First-principles data

| Formula | Space group | Case | Theory | Volume [Å³/atom] | lab value |
|---|---|---|---|---|---|
| hexagonal Ta2N | P6_3/mmc, No. 194 | - | HSEsol | 13.1 | - |
| Sr2AlNbO6 | Fm-3m | - | HSE06 | 11.7 | - |
| tetragonal RhZr2Mg | P4mm, No. 99 | uniaxially strained by +1.5% along [110] | MS-B86bl | 19.9 | - |
| rhombohedral Al4InPAs4 | R3m, No. 160 | biaxial ε∥ = +3%, (0001) plane | PET-OMat-S+D3(BJ) (machine-learned potential) | 24.3 | - |
| CsCl-type InLa | Pm-3m, No. 221 | - | SCAN | 30.9 | - |
| Zn2SeTe | R3m | - | r2SCAN | 25.6 | - |
| orthorhombic ordered Sn0.5Ge0.25Si0.25 | Pmm2, No. 25 | - | LDA | 26.4 | - |
| monoclinic Y6C2NO3 | C2/m, No. 12 | external pressure of 2 GPa | r2SCAN | 14.7 | - |
| tetragonal ZnRhHf4 | P4/mmm, No. 123 | - | PET-MAD-S 1.6 (machine-learned potential) | 19.1 | - |
| Li2ScO2F | P-3m1 | - | r2SCAN | 9.6 | - |
| cubic GaSrBa | F-43m, No. 216 | - | HISS | 43.2 | - |
| tetragonal AgTiZr | I4mm, No. 107 | - | EAM (force field) | 19.6 | - |
| Heusler Rh2CuSn | Fm-3m | - | PET-OMAD-S (machine-learned potential) | 14.3 | volume 14.51 Å³/atom (diffraction) |
| tetragonal HfScN2 | P4/mmm, No. 123 | - | r2SCAN | 11.4 | - |
| cubic Si3N4 | - | uniaxially strained by +2.4% along [001] | PET-OMAD-S (machine-learned potential) | 8.4 | unstrained Si3N4 (P63/m): volume 10.39 Å³/atom (150 K, diffraction) |
| orthorhombic AgLiAu6 | Cmmm, No. 65 | - | HSE12 | 17.1 | - |